DFT results

compound, symmetry, case, measured, theory, remark, result
InGaZnO4, "R3m, rhombohedral", [0001] axis strained uniaxially by -3%, -, PBEsol, doubtful, directionally averaged hole effective mass (harmonic mean) 1.054 m₀
GaScO3, "R-3c, rhombohedral", -, -, PBEsol, without LO-TO splitting, maximum zone-center phonon frequency (no LO-TO splitting) 650 cm⁻¹
Heusler MnCo2Si, -, under 7.5 GPa, "MnCo2Si (L21, Fm-3m) at ambient pressure: saturation moment per atom = 1.2 μB (polycrystal, bulk sample)", r²SCAN, -, net magnetization 1.3 μB/atom
HgSiNP, "P-6m2, hexagonal", -, -, r2SCAN+rVV10, doubtful, Fermi-surface average of v_F 3.637 10⁵ m/s
NbRhCoAg, "Pmmm, orthorhombic", -, -, revTPSS, -, electronic density of states near the Fermi level (within about 0.2 eV) 0.242 states/eV per atom; Fermi-surface average of v_F 3.816 10⁵ m/s
ZnTe, F-43m, +2.4% biaxial strain in the (001) plane, -, PET-OMat-S (machine-learned potential), -, energy relative to the unstrained structure 4.985 meV per atom; average in-plane stress (tensile positive) 1.198 GPa
ordered Hf0.5Ti0.5N, "R3m, rhombohedral", -, -, PET-MAD-S 1.6 (machine-learned potential), -, C44 72.34 GPa; Poisson's ratio ν_H in the Hill approximation 0.320; polycrystalline P-wave velocity 6.040 km/s; S-wave velocity of the polycrystalline material 3.111 km/s; Debye characteristic temperature from elastic data 437.6 K
Sn4CSi3, "Pmm2, orthorhombic", -, -, r²SCAN, -, average volume per atom 24 Å³ per atom
Zn3As2, "Pn-3m, cubic", under 1.5 GPa, "Zn3As2 (Pn-3m) at ambient pressure: a = 5.81 Å (diffraction); Zn3As2 (phase not stated) at ambient pressure: density = 5.578 g/cm³ (300 K, pycnometry)", PBEsol, -, lattice constant a 5.795 angstrom; crystallographic density D_x 5.904 g/cm3; avg. NN distance r_NN 2.509 angstrom; min. As–1NN distance 2.509 angstrom; longest As–neighbour distance in the first coordination sphere 2.509 angstrom; volume change -2.087 %
KNaTiO3, "C2/c, monoclinic", "+3% strain along the [010] axis, no transverse cell relaxation", -, PBEsol, -, energy relative to the unstrained structure 3.364 meV per atom; applied uniaxial stress (σ > 0 for tension) 2.703 GPa
CrTiCN, "Cm, monoclinic", "biaxial ε_∥ = -2.4%, (001) plane", -, PBEsol, -, longest Ti–neighbour distance in the first coordination sphere 2.088 angstrom; strain component in the direction normal to (001) 1.495 %
IrCu3, I4/mmm, -, -, PBEsol, -, formation energy from the elements 0.2 eV/atom
Mn2IrCo, "C2/m, monoclinic", "biaxial ε_∥ = +3%, (001) plane", -, PET-OMat-S (machine-learned potential), not the ground state, energy relative to the unstrained structure 11.52 meV per atom; average in-plane stress (tensile positive) 6.148 GPa
PbBi6S10, "R-3m, rhombohedral", -, -, PET-OMat-S+D3(BJ) (machine-learned potential), -, bulk modulus K 38 GPa
ordered HgCaAs0.5Sb0.5, "P4mm, tetragonal", constrained to the Na2Ca2AsSb lattice, -, PBE, -, computed band gap 0.0 eV
ordered Cd0.5Zn0.5In2O4, "F-43m, cubic", "biaxial ε_∥ = +2%, (110) plane", -, HSE06@PBE, -, computed band gap 2.5 eV